DFT results

ordered Hf1.5Zr0.5Sb (space group C2/m, #12)
functional: DFT-r2SCAN
density of electronic states g(E) within roughly 0.4 eV on either side of the Fermi level: 0.584 states/eV per atom
mixing enthalpy with respect to I4/mmm Zr2Sb and I4/mmm Hf2Sb: 15.10 meV atom⁻¹

MoO2I2 (space group C2/c, #15)
functional: rVV10
lowest Γ-point phonon frequency excluding acoustic modes (imaginary reported as negative): 40.17 1/cm

CaCdO2 (space group P3_121, #152)
functional: DFT-HSE06
V/N: 16 Å³/atom

ordered Sn0.125Ge0.25Si0.625 (space group Pmm2, #25), -3.6% biaxial strain parallel to (100)
functional: PET-OMat-S (machine-learned potential)
remark: without LO-TO splitting
maximum zone-center phonon frequency (no LO-TO splitting): 493 1/cm

Cs2SeI4 (space group I4/mmm, #139)
functional: PET-MAD-S 1.6 (machine-learned potential)
B0: 8 GPa

Sc4Y3N7 (space group R3m, #160)
functional: DFT-r2SCAN
remark: doubtful
low-frequency dielectric constant: 64

CsKLi2Sn2S4 (space group Cm)
functional: N12
remark: doubtful: it includes the strain energy of another functional's geometry
heat of formation: -0.9 eV/atom

titanium monoxide (space group P-62m, #189), +3% biaxial strain parallel to (0001)
functional: DFT-PBEsol
V/N: 10 Å³/atom
observed: unstrained TiO (Fm-3m): volume = 9.11 Å³/atom (diffraction)

Sc2AgC (space group R-3m, #166)
functional: MACE-MPA-0 (machine-learned potential)
G_Hill: 36.40 GPa
modulus of elasticity (Hill average): 94.23 GPa
C11: 151.1 GPa
C12: 49.08 GPa
C13: 48.07 GPa
C33: 104.9 GPa

In2Al2As3P (space group Amm2, #38)
functional: r2SCAN+D3(BJ)
computed band-gap energy: 1.5 eV

V2B3 (space group Cmcm, #63)
functional: MACE-MPA-0 (machine-learned potential)
V/N: 8 Å³/atom
observed: volume = 8.41 Å³/atom (diffraction)

Cu2AlInW4O16 (space group C2, #5)
functional: DFT-HSE06
ρ: 7.718 g/cm^3
average nearest-neighbor distance: 1.862 Å
a-axis length: 9.496 Å
lattice constant b: 11.63 Å
unit-cell parameter c: 4.911 Å
lattice angle β of the conventional cell: 90.83 degrees

2H-tantalum diselenide, uniaxial strain ε = +1.6% along [1-100]
functional: TM
computed band-gap energy: 0.0 eV
observed: unstrained TaSe2 (P63/mmc): band gap = 0 eV (a metal, no gap)

MnCoPtNi (space group Pmmm, #47), +1.5% biaxial strain parallel to (001)
functional: DFT (LDA)
net magnetization: 1.4 μ_B/atom

Ru7Al2 (space group P-3m1)
functional: PET-OMat-S (machine-learned potential)
G_Hill: 92.28 GPa
modulus of elasticity (Hill average): 244.9 GPa
C11: 402.7 GPa
C12: 189.0 GPa
C13: 134.5 GPa
C33: 406.9 GPa

Cs2GeCl2I2 (space group I4/mmm, #139)
functional: PET-OMAD-S (machine-learned potential)
remark: without LO-TO splitting
maximum zone-center phonon frequency (no LO-TO splitting): 135 1/cm